First-principles data

PBEsol run on FeCo3S8 [R-3] finished: lattice parameter a = 7.606 angstrom, length of lattice vector c = 9.320 angstrom, D_calc = 5.218 g/cm³, average nearest-neighbor distance = 2.207 angstrom
PBE+D3(BJ) run on AlB5P6 [Amm2, no. 38], at a pressure of 4 GPa finished: atomic volume = 14.8 Å³ per atom
PET-MAD-S 1.6 (machine-learned potential) run on BaAgAs (barium silver arsenide) [P63/mmc, no. 194] finished: atomic volume = 27.8 Å³ per atom; vs measured: volume = 27.32 Å³/atom (diffraction)
PBE run on PtCoNi2Si8 (platinum cobalt nickel silicide) [R3m, no. 160], at a pressure of 6 GPa finished: atomic volume = 13.5 Å³ per atom
LDA run on W3Ge2Si4 [I4/mmm, no. 139], +1.5% biaxial strain parallel to (001) finished: density of states N(E) averaged over approximately E_F ± 0.2 eV = 0.141 states/eV per atom
MACE-MPA-0 (machine-learned potential) run on Ba3SnTi2O9 (barium tin titanium oxide) [P4/mmm, no. 123] (remark: without LO-TO splitting) finished: highest phonon wavenumber at q = 0 (without LO–TO splitting) = 653 1/cm
WC run on RuFeTe4 (ruthenium iron telluride) [P2/m, no. 10] finished: atomic volume = 22.0 Å³ per atom
r2SCAN run on TiMoN2 (titanium molybdenum nitride) [P-3m1, no. 164] finished: density of states N(E) averaged over approximately E_F ± 0.2 eV = 0.332 states/eV per atom
Stillinger-Weber (force field) run on HgZnSTe [Pmm2, no. 25], -0.8% biaxial strain parallel to (001) finished: lowest zone-centre optic mode frequency (negative when imaginary) = 83.04 1/cm
LDA run on AlNbAs2Cl2 [P2/m, no. 10], at a pressure of 8 GPa finished: density of states N(E) averaged over approximately E_F ± 0.2 eV = 0.467 states/eV per atom
GW (G0W0 from PBE) run on 2H-silicon carbide [P63mc, no. 186] finished: computed direct band gap = 4.957 eV; vs measured: SiC (3C, F-43m): smallest direct gap = 6.0 eV (298 K)
SevenNet-l3i5 (machine-learned potential) run on Ta3Mo3C4Si2 [P-3m1, no. 164] finished: G_Hill = 70.86 GPa, Hill-averaged Young's modulus = 190.2 GPa, elastic constant C11 = 292.5 GPa, elastic constant C12 = 156.0 GPa, elastic constant C13 = 171.4 GPa, elastic constant C33 = 230.7 GPa
optB88-vdW run on Pt3Zn3Sb2 (platinum zinc antimonide) [Pmm2, no. 25] (remark: doubtful: it relaxed to a cell whose proportions differ from the given one's by over 8%) finished: atomic volume = 18.8 Å³ per atom
PBE+D3(BJ) run on BCT-zinc oxide finished: computed energy band gap = 0.80 eV; vs measured: ZnO (P63mc): band gap = 3.2 eV (300 K)
LDA run on PtSTe, sheet (remark: doubtful) finished: workfunction = 4.18 eV
SevenNet-l3i5 (machine-learned potential) run on MnCo2NiAl4 [Cmmm], Cmmm order with 43% unlike pairs finished: energy relative to the ordered Pmmm structure = 1.461 meV per atom
rSCAN run on NbWS2Se2, sheet finished: density of states N(E) averaged over approximately E_F ± 0.2 eV = 0.561 states/eV per atom
TPSS run on perovskite rubidium manganese fluoride [Pm-3m, no. 221], +2% biaxial strain parallel to (001) finished: magnetic moment = 0.00 μB per atom
PBE run on body-centered cubic molybdenum finished: K_0 = 260 GPa; vs measured: bulk modulus = 261.2 GPa (bcc, polycrystal, 293 K)
PET-MAD-S 1.6 (machine-learned potential) run on Mg2Zn3S4Se [R3m, no. 160], +3% biaxial strain parallel to (0001) finished: energy relative to the unstrained structure = 14.09 meV per atom, average in-plane stress (σ_xx + σ_yy)/2 (tensile > 0) = 3.375 GPa
PBEsol run on Sc-Co-Al compound ScCo4Al8 [I4/mmm, no. 139], -0.8% biaxial strain parallel to (110) finished: density of states N(E) averaged over approximately E_F ± 0.4 eV = 0.649 states/eV per atom, energy relative to the unstrained structure = 1.687 meV per atom, average in-plane stress (σ_xx + σ_yy)/2 (tensile > 0) = -2.463 GPa
SevenNet-0 (machine-learned potential) run on K2NiF4 [I4/mmm], +4.5% shear strain between [100] and [001] finished: energy relative to the unstrained structure = 1.542 meV per atom, shear stress = 0.710 GPa
MACE-MPA-0 (machine-learned potential) run on Ti-Co-Pt-Al compound TiCoPtAl [P4mm, no. 99] finished: elastic constant C44 = 82.85 GPa, polycrystalline Poisson's ratio ν (Hill average) = 0.388
PBEsol run on W3MoTe8 (tungsten molybdenum telluride), sheet finished: average nearest-neighbor distance = 2.710 angstrom, out-of-plane distance between the outermost atoms = 3.622 angstrom, lattice parameter a = 6.991 angstrom, average Te-site bond length (3 nearest neighbors) = 2.711 angstrom